- orthorhombic Ga2CuHf (No. 63): PET-MAD-S 1.6 (machine-learned potential) formation energy from the elements -0.37 eV/atom
- triclinic AlAsSSe3 (No. 1), ε_[010] = +1.6%, uniaxial: OFR2 calculated minimum vertical band gap 1.122 eV
- Cr7Pb (I4/mmm): r²SCAN (remark: doubtful: it relaxed to a cell whose proportions differ from the given one's by over 8%) mean density of states in a window of roughly ±0.2 eV centred on EF 0.377 states/eV per atom, degree of spin polarisation around EF 61.01 %, Voigt–Reuss–Hill shear modulus 62.53 GPa, E_Hill 151.8 GPa, stiffness matrix element C11 176.2 GPa, stiffness matrix element C12 43.68 GPa
- tetragonal In3Ir4Fe (No. 123), biaxially strained by -2.4% in the (001) plane: r²SCAN mean density of states in a window of roughly ±0.2 eV centred on EF 0.380 states/eV per atom, degree of spin polarisation around EF -21.21 %, largest on-site spin moment 3.457 μ_B, orbital magnetic moment of the most magnetic element 0.116 μ_B, strain energy per atom 11.19 meV atom⁻¹, mean in-plane stress σ∥ (positive = tensile) -4.796 GPa
- tetragonal Co2RbSe2 (No. 139), using the CsCo2Se2 cell parameters: PBEsol+SOC mean density of states in a window of roughly ±0.2 eV centred on EF 0.837 states/eV per atom, largest on-site spin moment 0.844 μ_B, largest orbital moment magnitude on any atom 0.018 μ_B [experiment: unstrained Co2RbSe2 (I4/mmm): ordered moment = 0.59 μB (single crystal, for Co, SQUID-VSM magnetisation)]
- tetragonal Pt5FeV2 (No. 115): PBEsol (remark: doubtful) net magnetization 0.13 μB/atom
- rhombohedral Fe2AsI (No. 160): MACE-MPA-0 (machine-learned potential) (remark: without LO-TO splitting) highest Γ-point phonon frequency 249 cm^-1
- rhombohedral VHf3S8 (No. 166): PET-OMat-S (machine-learned potential) (remark: doubtful: it includes the strain energy of another functional's geometry) formation energy from the elements -1.34 eV/atom